First-principles data

r²SCAN run on AlLuIn2S6 (R3, No. 146) finished: mean high-frequency relative permittivity = 7.035, direction-averaged n(0) = 2.652, optical birefringence (extraordinary minus ordinary) = -0.034
r2SCAN-L run on Sn7C (Pmm2, No. 25), uniaxial strain ε = -0.75% along [001] finished: density of electronic states g(E) within roughly 0.2 eV on either side of the Fermi level = 0.164 states/eV per atom
vdW-DF3-opt1 run on Cd5LiPd2 (Cmmm, No. 65) finished: atomic volume = 17.5 A^3/atom
AM05 run on Hg3NBr3 (Pm, No. 6) finished: min. optical phonon freq. at Γ (imag. as negative) = 22.15 cm^-1
LDA run on α-MoB2 (P6/mmm) finished: atomic volume = 8.5 A^3/atom; vs measured: volume 8.36 Å³/atom (diffraction)
r²SCAN run on CdMgBa10 (I4/mmm, No. 139) (remark: without LO-TO splitting) finished: ω_max(Γ) = 149 cm^-1
DD-PBE0 run on Rb2SCl6 (Fm-3m, No. 225) finished: calculated lowest direct bandgap = 4.030 eV
r2SCAN+D3(BJ) run on BiSbSeTe2 (P2/m, No. 10) finished: mean nearest-neighbour (NN) distance of selenium for a coordination number of 6 = 3.053 Å